Calculated properties

| Crystal | Space group | experimental value | Functional | Result |
|---|---|---|---|---|
| Sm5Pt2Te2 | Cmce | - | Boltzmann equation in r2SCAN | fractional contribution of intermode tunnelling to κph at T = 300 K from the phonon Boltzmann equation in r2SCAN 24.10 %; mean relative spectral width of the phonon modes at 300 K from Boltzmann transport theory at the r²SCAN level 3.14 % |
| Ba2Sr2As2O | I4/mmm | - | Boltzmann equation in r2SCAN+rVV10 | fractional contribution of intermode tunnelling to κph at T = 300 K from the phonon Boltzmann equation in r2SCAN 8.64 %; lattice thermal conductivity anisotropy ratio κ_max/κ_min at 300 K (BTE, r2SCAN) 1.41; lowest directional κL at 300 K (r2SCAN, phonon BTE) 1.39 W/mK; mean relative spectral width of the phonon modes at 300 K from Boltzmann transport theory at the r²SCAN level 4.69 %; mean phonon thermal conductivity κph at 300 K calculated using r2SCAN with van der Waals corrections 1.77 W/mK |
| actinium nitride | P6_3mc | - | Boltzmann equation in r2SCAN+rVV10 | fractional contribution of intermode tunnelling to κph at T = 300 K from the phonon Boltzmann equation in r2SCAN 0.26 %; lattice thermal conductivity anisotropy ratio κ_max/κ_min at 300 K (BTE, r2SCAN) 1.34; lowest directional κL at 300 K (r2SCAN, phonon BTE) 19.92 W/mK; mean relative spectral width of the phonon modes at 300 K from Boltzmann transport theory at the r²SCAN level 0.89 %; BTE-calculated mean phonon thermal conductivity κph at 300 K using the r²SCAN functional 22.18 W/mK |
| double perovskite Sr2LaBiO6 | - | - | Boltzmann equation in r2SCAN | fractional contribution of intermode tunnelling to κph at T = 300 K from the phonon Boltzmann equation in r2SCAN 22.20 %; lattice thermal conductivity anisotropy ratio κ_max/κ_min at 300 K (BTE, r2SCAN) 1.17; smallest principal value of the lattice thermal conductivity tensor at 300 K calculated with the r²SCAN functional 1.83 W/mK; mean relative spectral width of the phonon modes at 300 K from Boltzmann transport theory at the r²SCAN level 4.24 %; BTE-calculated mean phonon thermal conductivity κph at 300 K using the r²SCAN functional 1.97 W/mK |
| LiGe2N3 | Cmc2_1 | - | Boltzmann equation in r2SCAN | fractional contribution of intermode tunnelling to κph at T = 300 K from the phonon Boltzmann equation in r2SCAN 0.35 %; lattice thermal conductivity anisotropy ratio κ_max/κ_min at 300 K (BTE, r2SCAN) 1.47; lowest directional κL at 300 K (r2SCAN, phonon BTE) 42.02 W/mK; mean relative spectral width of the phonon modes at 300 K from Boltzmann transport theory at the r²SCAN level 0.44 %; lattice thermal conductivity (κxx + κyy + κzz)/3 at 300 K in r2SCAN 52.5 W/mK |
| Ca4Bi2O9 | P-3c1 | - | Boltzmann equation in r2SCAN+rVV10 | fractional contribution of intermode tunnelling to κph at T = 300 K from the phonon Boltzmann equation in r2SCAN 6.53 %; ratio of the largest to the smallest principal lattice thermal conductivity at 300 K in r2SCAN with van der Waals interactions 1.15; smallest principal value of the lattice thermal conductivity tensor at 300 K from r²SCAN with van der Waals interactions 5.63 W/mK; mean phonon Γ/ω (r2SCAN+vdW, 300 K) 1.7 %; BTE-calculated mean phonon thermal conductivity κph at 300 K using the r²SCAN functional 6.17 W/mK |
| CuCdAlS3 | Cm | - | Boltzmann equation in r2SCAN | fractional contribution of intermode tunnelling to κph at T = 300 K from the phonon Boltzmann equation in r2SCAN 1.63 %; lattice thermal conductivity anisotropy ratio κ_max/κ_min at 300 K (BTE, r2SCAN) 1.42; lowest directional κL at 300 K (r2SCAN, phonon BTE) 4.84 W/mK; mean relative spectral width of the phonon modes at 300 K from Boltzmann transport theory at the r²SCAN level 3.09 %; BTE-calculated mean phonon thermal conductivity κph at 300 K using the r²SCAN functional 5.70 W/mK |
| InAsSe | Pnma | - | Boltzmann equation in r2SCAN+rVV10 | fractional contribution of intermode tunnelling to κph at T = 300 K from the phonon Boltzmann equation in r2SCAN 1.55 %; lattice thermal conductivity anisotropy ratio κ_max/κ_min at 300 K (BTE, r2SCAN) 11.50; lowest directional κL at 300 K (r2SCAN, phonon BTE) 0.95 W/mK; mean relative spectral width of the phonon modes at 300 K from Boltzmann transport theory at the r²SCAN level 1.36 %; BTE-calculated mean phonon thermal conductivity κph at 300 K using the r²SCAN functional 5.35 W/mK |
| Mg3MoN4 | Pmn2_1 | - | Boltzmann equation in r2SCAN | fractional contribution of intermode tunnelling to κph at T = 300 K from the phonon Boltzmann equation in r2SCAN 1.00 %; lattice thermal conductivity anisotropy ratio κ_max/κ_min at 300 K (BTE, r2SCAN) 1.27; lowest directional κL at 300 K (r2SCAN, phonon BTE) 34.03 W/mK; mean relative spectral width of the phonon modes at 300 K from Boltzmann transport theory at the r²SCAN level 0.70 %; BTE-calculated mean phonon thermal conductivity κph at 300 K using the r²SCAN functional 39.49 W/mK; r2SCAN orientationally averaged lattice thermal conductivity κ_lat for 20 nm grains at 300 K 8.5 W/mK |
| InGaSnO5 | P2/m | - | Boltzmann equation in r2SCAN | fractional contribution of intermode tunnelling to κph at T = 300 K from the phonon Boltzmann equation in r2SCAN 2.92 %; lattice thermal conductivity anisotropy ratio κ_max/κ_min at 300 K (BTE, r2SCAN) 3.41; lowest directional κL at 300 K (r2SCAN, phonon BTE) 7.17 W/mK; mean relative spectral width of the phonon modes at 300 K from Boltzmann transport theory at the r²SCAN level 1.01 %; lattice thermal conductivity (κxx + κyy + κzz)/3 at 300 K in r2SCAN 14.1 W/mK |
| CuPt-ordered Ga0.5Al0.5As | - | Ga0.5Al0.5As (alloy, F-43m): thermal conductivity 11 W/(m K) (alloy) | Boltzmann equation in r2SCAN | fractional contribution of intermode tunnelling to κph at T = 300 K from the phonon Boltzmann equation in r2SCAN 0.15 %; lattice thermal conductivity anisotropy ratio κ_max/κ_min at 300 K (BTE, r2SCAN) 1.18; lowest directional κL at 300 K (r2SCAN, phonon BTE) 39.22 W/mK; mean relative spectral width of the phonon modes at 300 K from Boltzmann transport theory at the r²SCAN level 0.31 %; lattice thermal conductivity (κxx + κyy + κzz)/3 at 300 K in r2SCAN 43.91 W/mK |
| BiInTe | Pnma | - | Boltzmann equation in r2SCAN+rVV10 | fractional contribution of intermode tunnelling to κph at T = 300 K from the phonon Boltzmann equation in r2SCAN 1.76 %; lattice thermal conductivity anisotropy ratio κ_max/κ_min at 300 K (BTE, r2SCAN) 3.66; lowest directional κL at 300 K (r2SCAN, phonon BTE) 1.15 W/mK; mean relative spectral width of the phonon modes at 300 K from Boltzmann transport theory at the r²SCAN level 1.03 %; BTE-calculated mean phonon thermal conductivity κph at 300 K using the r²SCAN functional 2.40 W/mK |
| orthorhombic BaCu2Se2 | - | thermal conductivity 1.06 W/(m K) (polycrystal, 97% dense, 303 K, laser flash) | Boltzmann equation in r2SCAN+rVV10 | fractional contribution of intermode tunnelling to κph at T = 300 K from the phonon Boltzmann equation in r2SCAN 23.00 %; lattice thermal conductivity anisotropy ratio κ_max/κ_min at 300 K (BTE, r2SCAN) 1.34; lowest directional κL at 300 K (r2SCAN, phonon BTE) 0.75 W/mK; mean relative spectral width of the phonon modes at 300 K from Boltzmann transport theory at the r²SCAN level 6.80 %; BTE-calculated mean phonon thermal conductivity κph at 300 K using the r²SCAN functional 0.86 W/mK |
| Ga4SnSb2Se | I-42m | - | Boltzmann equation in r2SCAN | fractional contribution of intermode tunnelling to κph at T = 300 K from the phonon Boltzmann equation in r2SCAN 0.92 %; lattice thermal conductivity anisotropy ratio κ_max/κ_min at 300 K (BTE, r2SCAN) 1.19; lowest directional κL at 300 K (r2SCAN, phonon BTE) 8.70 W/mK; mean relative spectral width of the phonon modes at 300 K from Boltzmann transport theory at the r²SCAN level 0.77 %; BTE-calculated mean phonon thermal conductivity κph at 300 K using the r²SCAN functional 9.80 W/mK; r2SCAN orientationally averaged lattice thermal conductivity κ_lat for 20 nm grains at 300 K 2.32 W/mK |
| CuAu-I ordered In0.5Ga0.5As | P-4m2 | In0.5Ga0.5As (alloy, F-43m): thermal conductivity 0.05 W/(cm K), or 5 W/(m K) (polycrystal, lattice part, minimum of the alloy series) | Boltzmann equation in r2SCAN+rVV10 | fractional contribution of intermode tunnelling to κph at T = 300 K from the phonon Boltzmann equation in r2SCAN 0.25 %; lattice thermal conductivity anisotropy ratio κ_max/κ_min at 300 K (BTE, r2SCAN) 1.14; lowest directional κL at 300 K (r2SCAN, phonon BTE) 19.13 W/mK; mean relative spectral width of the phonon modes at 300 K from Boltzmann transport theory at the r²SCAN level 0.83 %; BTE-calculated mean phonon thermal conductivity κph at 300 K using the r²SCAN functional 20.91 W/mK |
| MgCrO4 | Cmcm | - | Boltzmann equation in r2SCAN | fractional contribution of intermode tunnelling to κph at T = 300 K from the phonon Boltzmann equation in r2SCAN 3.34 %; lattice thermal conductivity anisotropy ratio κ_max/κ_min at 300 K (BTE, r2SCAN) 1.81; smallest principal value of the lattice thermal conductivity tensor at 300 K calculated with the r²SCAN functional 7.30 W/mK; mean relative spectral width of the phonon modes at 300 K from Boltzmann transport theory at the r²SCAN level 1.51 %; BTE-calculated mean phonon thermal conductivity κph at 300 K using the r²SCAN functional 9.65 W/mK |